DFT results

crystal  symmetry  system  experiment  method  remark  result
Hf<sub>2</sub>CO  No. 166  (10-10) facet, 4.7 Å thin film  -  PBE  -  density of states within about 0.2 eV of the Fermi energy 0.442 states/eV per atom
TaN  P-6m2  (11-20) surface, 4.4 Å film  -  LDA  -  surface energy σ 3.70 J m-2
TlMg<sub>2</sub>Ba  No. 225  (110) facet, 5.4 Å thin film  -  PBEsol  -  surface energy σ 0.44 J m-2
Cu<sub>4</sub>AgRh<sub>3</sub>  No. 156  substitutional manganese on the copper site (next to 6 Cu and 6 Rh), Mn doping level: 25%  -  LDA  -  density of states within about 0.4 eV of the Fermi energy 0.828 states/eV per atom; total spin magnetic moment of the cell 0.001 Bohr magnetons
ordered AlP<sub>0.8</sub>As<sub>0.2</sub>  No. 44  -  -  r2SCAN  -  hole effective mass (harmonic mean over directions) 0.449 m_e
RuTiO<sub>4</sub>  No. 65  -  -  PBE  -  density of states within about 0.4 eV of the Fermi energy 0.532 states/eV per atom; spin polarization ratio near the Fermi energy -38.98 %; largest local spin magnetic moment μ<sub>spin</sub> 0.778 Bohr magnetons
SnAlSrH  No. 156  (11-20) facet, 8.9 Å thin film  -  HSE06  -  calculated lowest direct bandgap 0.943 eV
beta-HgS  -  (110) facet, 10.4 Å thin film  HgS (phase not stated): ionisation energy 5.9 eV (photoelectric threshold)  HSE06  -  ionization potential 6.05 eV
Pb<sub>3</sub>Ba  No. 166  (0001) facet, 22.9 Å thin film  -  PET-OMAD-S (machine-learned potential)  -  surface energy σ 0.31 J m-2
Ti4CN3  P4/mmm  -  -  PBE  -  density of states within about 0.4 eV of the Fermi energy 0.376 states/eV per atom
Ag<sub>2</sub>Au  No. 164  -  -  PBEsol  -  formation enthalpy -0.03 eV atom⁻¹
In3GaO6  R3  -  -  HSE03  -  calculated maximum bandgap in the neighbourhood of the Fermi energy 2.758 eV; calculated occupied-unoccupied gap 2.758 eV
S-phase Al<sub>2</sub>CuMg  -  (001) facet, 3.6 Å thin film  -  PET-MAD-S 1.6 (machine-learned potential)  -  surface energy σ 1.62 J m-2
CuPt-ordered Ga2PAs  R3m  (11-20) surface, 7.8 Å film  -  revPBE  -  ionization potential 5.12 eV
Sr2Ca2Bi2O  Imm2  (100) surface, 12.0 Å film  -  HSE06  doubtful: the step to a band edge, which was taken from another method's bands, may not hold here  calculated E<sub>g</sub> 0.00 eV
rutile MoO<sub>2</sub>  No. 136  (001) facet, 5.4 Å thin film  MoO2 (monoclinic distorted rutile, P21/c): work function 5.15 eV (VLEED)  WC  -  vacuum work function 4.13 eV
orthorhombic PtSi  No. 62  (100) facet, 8.4 Å thin film  -  MACE-MPA-0 (machine-learned potential)  -  surface energy σ 1.48 J m-2
Si<sub>7</sub>C  No. 8  neutral carbon antisite on the silicon site (site 6 of 7), 32-atom host supercell  -  PBEsol  -  average outward displacement of the defect's nearest neighbors -0.041 Å; maximum host-atom displacement Δr<sub>max</sub> 0.668 Å
PtTl2  I4/mcm  -  -  LDA  -  density of states within about 0.4 eV of the Fermi energy 0.430 states/eV per atom
Nb<sub>2</sub>O<sub>5</sub>  No. 59  substitutional chlorine on the oxygen site (next to 2 Nb), Cl doping level: 5%  Nb2O5 (phase not stated): band gap 3.4 eV (n-type)  r2SCAN  -  calculated maximum bandgap in the neighbourhood of the Fermi energy 2.204 eV; calculated occupied-unoccupied gap 0.000 eV
InGaSe2  R3m  -  -  HSE06  -  calculated lowest direct bandgap 1.141 eV
MgZn5O6  P31m  (10-10) surface, 14.6 Å film  -  PBE+D3  -  conduction band minimum below the vacuum level 4.87 eV
Al1 Ga1 In2 Sb4  P-4m2, tetragonal  neutral Ga_Sb defect (next to 2 Ga and 2 In), 32-atom supercell, elemental reference states  -  PBEsol  doubtful  defect formation energy 0.93 eV
rock-salt CeTe  -  -  formation enthalpy -72 kcal/mol (298 K)  r2SCAN  doubtful: it includes the strain energy of another functional's geometry  formation enthalpy -1.54 eV atom⁻¹